Calculated properties

Within r2SCAN, NaMgIrH6 in No. 216 is found to have a computed electronic band gap of 4.02 eV.

NiAlP in F-43m was studied in LDA, where its formation energy equals -0.62 eV per atom.

Within PBEsol, Co2TiSi2 in No. 139 (lattice parameters set to Co2HfSi2 values) is found to have a DOS near EF (about ±0.2 eV) of 0.602 states/eV per atom, a direction-averaged Drude plasma frequency of 4.104 eV, an in-plane Drude plasma frequency of 3.432 eV, an intraband plasma frequency ωp (E ∥ c) of 5.194 eV, a ρ × λ (directional average) of 11.81 10⁻¹⁶ Ω m² and a product of resistivity and electron mean free path in the ab plane of 15.65 10⁻¹⁶ Ω m².

Within EAM (force field), Ta2Co in No. 140 (-1% (110) biaxial strain) is found to have a softest optical mode frequency at q = 0 (negative if unstable) of 63.76 1/cm.

Within PET-OMat-S (machine-learned potential), V2CIn in No. 194 is found to have a formation energy of -0.39 eV per atom.

Nb3Sn2S5Se5 in No. 156 was studied in r²SCAN+D3(BJ) (remark: without LO-TO splitting), where its highest-frequency Γ mode without LO–TO splitting equals 370 1/cm.

Within LAK, SbGa3N2As2 in No. 156 (remark: doubtful: this method may have relaxed the cell to another structure than the given one) is found to have a DOS near EF (about ±0.2 eV) of 0.199 states/eV per atom.

Within PET-OMat-S (machine-learned potential), MgHg2S3 in No. 44 is found to have a formation energy of -0.55 eV per atom.

Within PBEsol, ordered Ba0.5Ca0.5S2 in No. 13 is found to have an average ε∞ of 6.045 and a long-wavelength index of refraction (isotropic average) of 2.459.

Within PBEsol, WHfTaC3 in No. 44 is found to have a softest optical mode frequency at q = 0 (negative if unstable) of 92.96 1/cm.

CsCaP in P4/nmm was studied in r²SCAN+D4, where its hole effective mass mh* harmonically averaged over directions equals 1.226 m0.

ordered TlCd0.5Zn0.5F3 in No. 123 (external pressure of 4 GPa) was studied in SCAN+rVV10, where its computed electronic band gap equals 3.90 eV.

Within r2SCAN, Pb2Nb2O7 in No. 12 is found to have a formation energy of -2.32 eV per atom.

Within HSE06+D3(BJ), Al2Se2S in No. 8 is found to have a bulk modulus of 48 GPa.

ZnIn4As4Se in No. 160 was studied in r2SCAN, where its computed Eg (direct) equals 0.191 eV.

Fe2AlSi in No. 123 was studied in PBEsol, where its DOS near EF (about ±0.2 eV) equals 0.893 states/eV per atom, its average electron speed at the Fermi level equals 2.760 10⁵ m/s, its VRH shear modulus G equals 136.4 GPa, its Hill-averaged Young's modulus equals 341.1 GPa, its stiffness matrix element C11 equals 379.0 GPa and its stiffness matrix element C12 equals 158.7 GPa.

TiAs in No. 187 (-2% (0001) biaxial strain) was studied in r2SCAN, where its net magnetic moment μ equals 0.44 μB per atom.

Ba4SeTe3 in Cmmm (-1.6% biaxial strain in the (001) plane) was studied in r2SCAN, where its lattice constant a equals 9.694 Å, its unit cell dimension b equals 13.70 Å, its lattice constant c equals 4.979 Å, its theoretical density equals 5.078 g/cm3, its ⟨dNN⟩ equals 3.403 Å and its minimum first-shell coordination distance d_min of Te equals 3.426 Å.

Within LDA+SOC, LaCu4Ag2 in I4/mmm is found to have a DOS near EF (about ±0.2 eV) of 0.625 states/eV per atom.

Within EAM (force field), TiCu3 in No. 221 (lattice parameters set to TiPd3 values) is found to have a softest optical mode frequency at q = 0 (negative if unstable) of 109.4 1/cm.

Hf2PtS5Se in P3m1 (+1% uniaxial strain along [1-100]) was studied in HSE06+D3(BJ), where its softest optical mode frequency at q = 0 (negative if unstable) equals 26.87 1/cm.

Within LDA, Au3NbSe4 in No. 215 is found to have an electron effective mass m* of 0.19 m0.

L21 FeCo2Ga (+0.8% (001) biaxial strain) was studied in mBEEF, where its net magnetic moment μ equals 1.26 μB per atom. As measured, unstrained FeCo2Ga (Fm-3m) has a saturation moment per atom of 1.292 μB.

Within MACE-MPA-0 (machine-learned potential), MgBi2ZrO6 in No. 148 is found to have a bulk modulus of 90 GPa.

BaSrAgBi in F-43m (+4.5% biaxial strain in the (111) plane) was studied in HSE06 (remark: without LO-TO splitting), where its highest-frequency Γ mode without LO–TO splitting equals 100 1/cm.

Pt8Ag in No. 139 was studied in r²SCAN+D3(BJ)-ATM+SOC, where its formation energy equals 0.02 eV per atom.

ordered Sc0.5Al0.5N in No. 59 was studied in HSE06, where its computed electronic band gap equals 1.97 eV.

Within evGW@r²SCAN, CdS in R3m is found to have a computed Eg (direct) of 2.473 eV. When CdS (P63mc) is measured, the band gap is 2.5 eV (298 K).

Sc2GaP in No. 63 (+0.5% (001) biaxial strain) was studied in r2SCAN, where its lattice constant a equals 3.877 Å, its unit cell dimension b equals 21.14 Å, its lattice constant c equals 3.823 Å, its theoretical density equals 4.041 g/cm3, its ⟨dNN⟩ equals 2.560 Å and its minimum first-shell coordination distance d_min of Ga equals 2.517 Å.

Ta2W2Ti in I4mm was studied in HSE06, where its DOS near EF (about ±0.2 eV) equals 1.038 states/eV per atom.

Within SG4, Hg4Se3Te in R3m (+2.4% biaxial strain in the (11-20) plane) (remark: without LO-TO splitting) is found to have a highest-frequency Γ mode without LO–TO splitting of 165 1/cm.

Sc2NiGa3 in No. 156 was studied in MACE-MPA-0 (machine-learned potential), where its bulk modulus equals 83 GPa.